First-principles data

r²SCAN predicts that Ba2MnSe4 (space group Fmmm) (-3% uniaxial strain along [100]) (remark: not the ground state) has a magnetic moment of 0.00 μB per atom.

PBEsol gives Sn4Pb2STe5 (space group P3m1) (+3% uniaxial strain along [11-20]) a volume of 30.9 Å³ per atom.

r²SCAN predicts that PbTi3O7 (space group P21/m) (-1.5% uniaxial strain along [010]) has an energy relative to the unstrained cell of 2.032 meV/atom and a uniaxial stress, positive in tension of -3.449 GPa.

r²SCAN predicts that Al2TiO5 (space group Pnnm) (at 20 GPa) has a volume of 10.5 Å³ per atom.

GLLB-SC predicts that ordered NaGaSe$_{0.5}$Te$_{1.5}$ (space group No. 42) (+2.4% (010) biaxial strain) has an electron effective mass of 0.27 electron masses.

r²SCAN+D3(BJ) predicts that C8H8BrNSe2 (space group P21) (at 2 GPa) has a lattice constant a of 3.740 Å, a lattice constant b of 9.607 Å, a lattice constant c of 12.47 Å, a density of 2.641 g/cm³, a mean distance to the nearest neighbour of 1.250 Å and a shortest distance from C to its first shell of neighbours of 1.079 Å.

vdW-DF2 gives BaAg2Si (space group R3m) a density of states within about 0.2 eV of the Fermi level of 0.590 states/eV per atom and a mean Fermi velocity of 4.068 10⁵ m/s.

HSE06+D3 predicts that C$_6$H$_{12}$N$_3$OP (space group No. 160) (pressure: 2 GPa) has a change in volume of -8.945 %.

PBEsol predicts that WRu$_4$Al$_3$ (space group No. 65) has a volume of 13.6 Å³ per atom.

LDA predicts that ordered Pb$_2$Cu$_2$Te$_{0.5}$S$_{0.5}$Se$_2$ (space group No. 2) (-1.2% (100) biaxial strain) has a computed band gap of 0.00 eV.

WC predicts that Zr$_2$SiC (space group No. 194) has a density of states within about 0.2 eV of the Fermi level of 0.364 states/eV per atom.

HISS predicts that MoAu$_5$ (space group No. 189) has a volume of 17.2 Å³ per atom.

PBEsol gives ordered In$_{0.875}$Al$_{0.125}$Sb (space group No. 38) (ε = -3% along [010], all other strain components zero) a computed band gap of 0.00 eV.

rev-vdW-DF2 gives ScBr$_2$I (space group No. 12) (-1.2% (001) biaxial strain) a volume of 32.3 Å³ per atom.

SCAN gives Y$_2$CuZn$_4$Ga$_3$ (space group No. 115) a computed band gap of 0.00 eV.

PBEsol gives Cu$_2$SiSe$_3$ (space group No. 14) (-0.75% (001) biaxial strain) a longest distance from Si to its first shell of neighbours of 2.340 Å and a strain normal to the (001) plane of 0.735 %.

MN15-L gives CaMgSn2O6 (space group Pmn21) a computed band gap of 3.45 eV.

rev-vdW-DF2 gives VSeTe (space group No. 164) a formation energy of -0.48 eV per atom.

MACE-MPA-0 (machine-learned potential) predicts that ZrSi$_3$C$_4$ (space group No. 38) has a bulk modulus of 189 GPa.

HSE06 gives Pd6AuCu (space group P4/mmm) (-1.2% uniaxial strain along [001]) a volume of 14.9 Å³ per atom.

PET-OMat-S (machine-learned potential) gives Ti$_2$CoAl$_4$ (space group No. 8) a shear modulus (Hill average) of 47.02 GPa, a Young's modulus (Hill average) of 123.5 GPa, a Poisson's ratio (Hill average) of 0.313, a longitudinal speed of sound in a polycrystal of 6.465 km/s, a transverse speed of sound in a polycrystal of 3.374 km/s and an elastic Debye temperature of 454.9 K.

PET-OMat-S (machine-learned potential) gives Ta2VWN4 (space group P3m1) (-3.6% biaxial strain in the (0001) plane) an energy relative to the unstrained cell of 65.48 meV/atom and a mean in-plane stress, positive in tension of -30.44 GPa.

PET-MAD-S 1.6 (machine-learned potential) predicts that chrome carbide (space group No. 63) (+1% (001) biaxial strain) has a volume of 8.9 Å³ per atom. In the lab, unstrained Cr3C2 (Pnma) shows a volume of 8.98 Å³/atom (diffraction).

PET-OMat-S (machine-learned potential) predicts that ordered Mg$_{0.5}$Hg$_{0.25}$Zn$_{0.25}$Te (space group No. 160) has a shear modulus (Hill average) of 13.52 GPa, a Young's modulus (Hill average) of 35.97 GPa, an elastic constant C11 of 56.80 GPa, an elastic constant C12 of 26.25 GPa, an elastic constant C13 of 22.16 GPa and an elastic constant C33 of 63.59 GPa.